crystal  space group  case  theory  remark  VBM depth below vacuum [eV]  experimental value
CuMoO₄-III  P1̄  (001) face, 5.8 Å thick film  DFT-HSE06  not the ground state  8.46  -
vanadium oxide VO₂  P1̄  (100) face, 9.2 Å thick film  HSEsol  doubtful: this k-mesh is coarse for a metal  7.70  -
Ag₂GeSSe₂  Cmc2₁  (010) face, 7.1 Å thick film  DFT-PBEsol  -  5.45  -
Ga₂SeS  Cm  freestanding sheet, number of layers: 1  HSE06+D3  doubtful  6.48  -
TiGeO₄  -  (100)-cut slab, ~9 Å thick, indexed on the ordered crystal's axes  DFT-PBEsol  -  6.99  -
gallium aluminum nitride Ga₂Al₃N₅  C2/m  (100) face, 9.8 Å thick film  DFT (LDA)  -  4.98  -
In₄NP₂As  Cm  (010) face, 4.0 Å thick film  DFT-HSE06  -  5.93  -
lead cadmium sulfide Pb₂CdS₃  Imm2  (100) face, 8.4 Å thick film  DFT-PBEsol  -  4.76  -
platinum tin sulfide PtSnS  Pca2₁  (100) face, 15.3 Å thick film  MS0  -  4.77  -
tungsten molybdenum aluminum nitride WMoAl₂N₄  P3m1  (112̄0) face, 4.5 Å thick film  r2SCAN+SOC  -  3.56  -
δ-LiAlO₂  -  (110) face, 8.2 Å thick film  DFT (LDA)  -  6.13  -
bismuth titanium oxide Bi₂Ti₂O₇  C2/m  (110) face, 11.2 Å thick film  r2SCAN+D3(BJ)  -  6.31  -
MgBe2Se3  Cc  (010) surface, 11.5 Å film  DFT-r2SCAN  -  6.06  -
RbIO₃  Pmn2₁  (110) face, 10.9 Å thick film  rSCAN  -  6.03  -
SiC  -  P(Si) center in a sheet, x_P = 2.78%  HISS  -  3.43  -
SbSeCl  R3̄m  freestanding sheet, number of layers: 5  r2SCAN+D3(BJ)  doubtful  6.40  -
GaAlBAs₃  Imm2  (100) face, 11.3 Å thick film  HSE03  -  4.98  -
calcium cadmium antimonide Ca₂CdSb₂  Pnma  (010) face, 9.2 Å thick film  DFT-PBEsol  -  4.08  -
ZrS2  Fd-3m  (001) surface, 10.3 Å film  DFT-HSE06  -  6.50  ZrS2 (P-3m1): ionisation energy 6.9 eV (single crystal, (001) face, photoemission threshold)
uranium bismuth oxide UBi₂O₆  P3̄m1  (112̄0) face, 7.7 Å thick film  HISS  -  6.43  -
magnesium silver aluminum selenide Mg₂AgAlSe₄  I4̄2m  (100) face, 8.9 Å thick film  HSEsol  -  6.51  -
zirconium titanium sulfide Zr₂TiS₆  -  V(Zr)⁰ center in a sheet, 27-atom host supercell  MGGAC  doubtful  7.10  -
vanadium selenide VSe₂  -  I(Se) center in a sheet, x_I = 12.5%  DFT-r2SCAN  doubtful  4.89  -
SrSiV₂O₈  P3̄  (101̄0) face, 4.6 Å thick film  DFT-PBEsol  -  7.32  -
InAl4P5  I-4  (100) surface, 17.5 Å film  DFT-r2SCAN  -  5.24  -
CdCN2  R-3m  (11-20) surface, 5.3 Å film  sX-LDA  -  5.65  -
RbCaCO₃F  P6̄m2  (112̄0) face, 12.8 Å thick film  DFT-PBEsol  -  5.61  -
Tl2TiO3  Pnma  (100) surface, 12.6 Å film  DFT-PBEsol  -  5.38  -
SbAlTe3  P-1  (001) surface, 21.5 Å film  N12-SX  -  4.43  -
SrTeO4  C2/c  (001) surface, 8.2 Å film  HSE03  -  6.66  -
scheelite LuNbO4  I41/a  (001) surface, 10.7 Å film  DFT-HSE06  -  8.42  -
ST12 Ge  -  (100) face, d_slab = 14.8 Å, hydrogen termination  LAK  -  5.06  -